{"formula": "triclinic W2Bi3SbO12", "sg": "P1, No. 1", "xc": "DFT-HSE06", "theoretical E_gap [eV]": 2.63}
{"formula": "rhombohedral PtMgF6", "sg": "R-3, No. 148", "xc": "DFT-r2SCAN", "mean atomic volume [Å3/atom]": 12.2}
{"formula": "triclinic V2SiO5", "sg": "P-1, No. 2", "case": "temperature: 300, grain: 20", "xc": "DFT-r2SCAN", "four-phonon scattering fraction for heat-carrying modes at 300 K from the Boltzmann transport equation with r2SCAN [%]": 2.5, "phonon mean-free-path at a normalised accumulated thermal conductivity of 0.5 at 300 K (Peierls–Boltzmann equation, r²SCAN) [nm]": 76.1}
{"formula": "trigonal V3K3O8", "sg": "P-3m1, No. 164", "xc": "DFT-r2SCAN", "mean atomic volume [Å3/atom]": 14.4}
{"formula": "tetragonal AlGaCu2Te4", "sg": "I-4, No. 82", "case": "temperature: 300", "xc": "Boltzmann equation in r²SCAN", "direction-averaged lattice contribution to the thermal conductivity at 300 K from Boltzmann transport theory at the r2SCAN level [W/m·K]": 11.10, "minimum principal component of κ_ph(300 K) from the BTE at the r²SCAN level [W/m·K]": 10.99, "ratio of maximum to minimum directional lattice thermal conductivity at 300 K from the Boltzmann transport equation with the r2SCAN functional": 1.01, "mode-averaged phonon linewidth normalized by frequency at 300 K with the r2SCAN meta-GGA [%]": 1.0}
{"formula": "monoclinic Ca4PBr5", "sg": "C2/m, No. 12", "xc": "r²SCAN's bands fitted to HSE06's (with spin-orbit coupling)", "SOC-included HSE06 gap of the input bands [eV]": 2.94}
{"formula": "orthorhombic AlDyO3", "xc": "the Bethe-Salpeter equation for an X-ray absorption spectrum (on r²SCAN's bands)", "remark": "at one of O's 2 sites", "BSE absorption cross-section at the first O K-edge peak [Mb]": 1.58}
{"formula": "Ba3LaO4", "sg": "C2/m", "xc": "phonons alone in r²SCAN, at 300 K", "electron MFP at 300 K (r²SCAN, incl. SOC correction if any) [nm]": 7.9, "phonon-limited electrical resistivity at 300 K [μΩ-cm]": 33.18}
{"formula": "cubic V2TiO4", "sg": "Fd-3m, No. 227", "xc": "r²SCAN+U", "lowest optical phonon frequency ω_opt(Γ) [cm-1]": 182}
{"formula": "PbTi2O6", "sg": "P-31m", "xc": "DFT-r2SCAN", "modulus of rigidity [GPa]": 87, "Young modulus [GPa]": 225}
{"formula": "cubic Al4GaAgS8", "sg": "F-43m, No. 216", "xc": "r²SCAN, harmonic", "min ω_opt(Γ) (r2SCAN, < 0 if imaginary) [cm-1]": 93, "ω_max(Γ) (r2SCAN, no LO-TO splitting) [cm-1]": 471, "r2SCAN minimum phonon frequency ω_min over cell-doubling modes (< 0 if imaginary) [cm-1]": 52, "largest-magnitude imaginary frequency in the r2SCAN phonon spectrum (shown as negative, 0 if none) [cm-1]": 0, "r²SCAN maximum phonon frequency ω_max [cm-1]": 484, "mean vibrational frequency from the r²SCAN functional [cm-1]": 254}
{"formula": "trigonal NiLi2O2", "sg": "P-3m1, No. 164", "xc": "DFT-HSE06", "theoretical direct band gap [eV]": 5.37, "calculated density [g/cm³]": 4.20, "energy relative to competing phases [meV per atom]": -2}
{"formula": "tetragonal Tc5Si3", "sg": "I4/mcm, No. 140", "xc": "DFT-r2SCAN", "bulk modulus K [GPa]": 282}
{"formula": "cubic InZnAg3", "sg": "P213, No. 198", "xc": "DFT-r2SCAN", "magnetization M [μ_B/atom]": 0.00}
{"formula": "rhombohedral Sn4Au2Pt", "sg": "R-3m, No. 166", "xc": "r²SCAN+rVV10", "width of the energy window where the principal components of Re ε differ in sign [eV]": 0.00, "chroma in the L*a*b* color space": 2, "CIELAB L*": 84, "a* (redness/greenness)": 0.00, "b*": -2, "plasma energy (minimum over polarisation directions) [eV]": 5.63}
{"formula": "orthorhombic RuTaSi", "sg": "Ima2, No. 46", "xc": "Meep, on r²SCAN", "extinction ratio of the wire grid at 365 nm [dB]": 39.0, "WGP transmittance at 365 nm [%]": 64}
{"formula": "tetragonal BiPd2Pr5", "sg": "I4/mcm, No. 140", "xc": "r²SCAN+rVV10", "remark": "4f levels left out", "theoretical E_gap [eV]": 0.00}
{"formula": "orthorhombic Zn2CdS3", "sg": "Cmc21, No. 36", "case": "temperature: 300", "xc": "Boltzmann equation in the hybrid HSE06", "mean phonon thermal conductivity at 300 K from Boltzmann transport with the HSE06 hybrid functional [W/m·K]": 13.29, "phonon thermal conductivity κ_ph at 300 K in the direction of poorest heat conduction, calculated with HSE06 [W/m·K]": 12.8, "max/min LTC anisotropy at 300 K (DFT-HSE06 + BTE)": 1.06, "average fractional linewidth Γ/ω at T = 300 K from the HSE06 phonon BTE [%]": 1.40, "coherence fraction κ_C/κ_L at 300 K (HSE06, BTE) [%]": 1.00}
{"formula": "TlAg4Se3", "sg": "P4/mmm", "xc": "r²SCAN+rVV10", "bulk modulus K [GPa]": 48}
{"formula": "monoclinic Ga2Sr3P4", "sg": "C2/c, No. 15", "xc": "TASK", "theoretical min. direct gap minus E_g (TASK mGGA) [eV]": 0.14}
{"formula": "tetragonal NbTe4", "sg": "P4/mcc, No. 124", "xc": "r²SCAN+rVV10", "mean atomic volume [Å3/atom]": 29.4, "measured": "volume 28.88 Å³/atom (diffraction)"}
{"formula": "monoclinic GeW2O8", "sg": "P2/c, No. 13", "case": "temperature: 300, mass of: Ge, mass: 118.7", "xc": "Boltzmann equation in the hybrid HSE06, with Ge's mass set to 118.7", "direction-averaged lattice thermal conductivity κ_lat at 300 K from the HSE06 phonon BTE with one element's atomic mass altered [W/m·K]": 8.00, "phonon thermal conductivity κ_ph in the best heat-conducting direction at 300 K from HSE06 Boltzmann transport, with the mass of one atomic species altered [W/m·K]": 9.44, "HSE06 Boltzmann-transport lattice thermal conductivity κ_l along the poorest-conducting direction at 300 K after mass substitution on one element [W/m·K]": 6.97, "κ_L,max/κ_L,min at 300 K (HSE06 phonon BTE, mass of one element altered)": 1.35, "directionally averaged lattice thermal conductivity of the isotopically pure crystal at 300 K from the Boltzmann transport equation using HSE06, with an altered atomic mass for one element [W/m·K]": 8.06, "mean relative phonon linewidth at 300 K (BTE, HSE06, one element's mass changed) [%]": 1.60}
{"formula": "tetragonal HgBeGe2P4", "sg": "I-4, No. 82", "xc": "HSE06 with spin-orbit coupling where it matters, averaged at 300 K, over all directions", "avg. m_h* at the HSE06 level [m_e]": 0.39}
{"formula": "D022 Ni3Nb", "xc": "r²SCAN, for the best-conducting or the mean polarisation", "remark": "above a zero of ε1 at 0.62 eV that is too damped to count", "lowest plasmon energy (best-conducting or mean polarization) [eV]": 9.68}